Simulation summary

We ran r2SCAN+rVV10 on ferric chloride (#62) and found that its maximum local magnetic moment is 3.78 μ_B, its μ_0M_s is 0.00 T and its lowest energy among non-FM spin configurations, referenced to FM is -15 meV per magnetic atom. When FeCl3 (R-3) is measured, the ordered moment is 4.3 μB (for Fe, at 4.2 K, by neutron diffraction).

We ran PBE on lanthanum fluoride (#221) and found that its cell volume per atom is 25.8 Å³ per atom. As measured, LaF3 (P-3c1) has a volume of 13.69 Å³/atom (diffraction).

We ran r2SCAN on Co12P7 (#174) and found that its cell volume per atom is 10.6 Å³ per atom.

We ran RPBE against the same structure on aluminum fluoride (#65) (compare: structure) and found that its relative energy ΔE_RPBE with respect to the trial's reported lower-energy structure is 23 meV atom⁻¹.

We ran LDA against the same mixture on Th5Si3N (#193) (compare: mixture) and found that its LDA decomposition energy (compound minus competing-phase mixture) is 47 meV atom⁻¹.

We ran r2SCAN+rVV10 on laurionite-type lead hydroxyiodide and found that its calculated band gap is 3.24 eV.

When VFeCoBe (#216) is calculated with r2SCAN, the magnetization M is 0.00 Bohr magnetons per atom.

We ran r2SCAN+U+rVV10 on Cs2NbVBr6 (#164) and found that its maximum local magnetic moment is 2.61 μ_B and its μ_0M_s is 0.22 T.

We ran a learned potential, on a structure that the potential relaxed and DFT didn't on LiCoNiGe (#216) and found that its MLIP-relaxed volume (no DFT relaxation) is 10.95 Å³ per atom, its MLIP formation energy (MLIP-relaxed structure, no DFT relaxation) is -0.310 eV per atom and its MLIP energy above competing phases (MLIP-relaxed structure, no DFT relaxation) is -3 meV atom⁻¹.

When EuRuSi (#129) is calculated with r2SCAN, the maximum local magnetic moment is 6.82 μ_B, the μ_0M_s is 1.33 T, the spin polarization ratio at the Fermi energy (absolute value) is 60 % and the lowest energy among non-FM spin configurations, referenced to FM is 42 meV per magnetic atom.

When KMn2Se2 (Fmmm) is calculated with r2SCAN, the cell volume per atom is 23.3 Å³ per atom.

When Ta4SiTe4 (#139) is calculated with r2SCAN+rVV10, the magnetization M is 0.00 Bohr magnetons per atom.

We ran PBE on Heusler V3Al and found that its magnetization M is 0.00 Bohr magnetons per atom.

When RbCdGeAs2 (#2) is calculated with r2SCAN+rVV10, the cell volume per atom is 27.3 Å³ per atom. Experiment gives it a volume of 27.30 Å³/atom (173 K, diffraction).

We ran r2SCAN on KCuThSe3 (#11) and found that its calculated Eg^dir is 1.17 eV.

When CoSi(OH)6 (#1) is calculated with r2SCAN+rVV10, the ρ is 3.34 g/cc, the signed distance to the hull of all other phases (positive above) is 43 meV atom⁻¹ and the cohesive energy Ec is 4.40 eV per atom.

We ran r2SCAN on Mg2Pt2Sn (P4/mbm) and found that its magnetization M is 0.00 Bohr magnetons per atom.

We ran HSEsol on CuAlSiSe4 (#16) and found that its calculated band gap is 1.91 eV.

We ran r2SCAN+rVV10 on CsRe3Te3 (P63/m) and found that its cell volume per atom is 28.2 Å³ per atom.

We ran r2SCAN on CeIr2B2C (#139) and found that its maximum local magnetic moment is 0.46 μ_B, its μ_0M_s is 0.00 T, its spin polarization ratio at the Fermi energy (absolute value) is 0.0 % and its lowest energy among non-FM spin configurations, referenced to FM is -9 meV per magnetic atom.

When Sr3MnSnO7 (#107) is calculated with r2SCAN+U, the cell volume per atom is 13.2 Å³ per atom.

When NpTiO5 (#17) is calculated with r2SCAN+rVV10, the ρ is 6.63 g/cc and the cohesive energy Ec is 6.42 eV per atom.

When TlSbO2 (C2/c) is calculated with r2SCAN+rVV10, the cell volume per atom is 19.9 Å³ per atom.

We ran r2SCAN on NiVSe2 (#13) and found that its ρ is 6.43 g/cc and its cohesive energy Ec is 4.26 eV per atom.

We ran r2SCAN on CaPtZn2 (#63) and found that its incompressibility is 58 GPa.

We ran r2SCAN on Na2Be4CP2 (I4/mmm) and found that its electronic dielectric permittivity εel (r2SCAN meta-GGA) is 7.25.

We ran r2SCAN on BaPd3Pb2 (#183) and found that its cell volume per atom is 24.0 Å³ per atom.

When Pb3(CO3)2(OH)2 (#5) is calculated with r2SCAN+rVV10, the ΔHf is -1.43 eV per atom.

We ran r2SCAN on rubidium strontium fluoride (#161) and found that its ΔHf is -3.65 eV per atom.

We ran rev-vdW-DF2 on Na2ZrS3 (P21/m) and found that its relative mass loss Δm/m0 for the first S removal step is 13.7 %.

When K2NaFeO2 (#40) is calculated with r2SCAN, the magnetization M is 0.00 Bohr magnetons per atom.

We ran r2SCAN on PdF2 (P-31m) and found that its incompressibility is 91 GPa.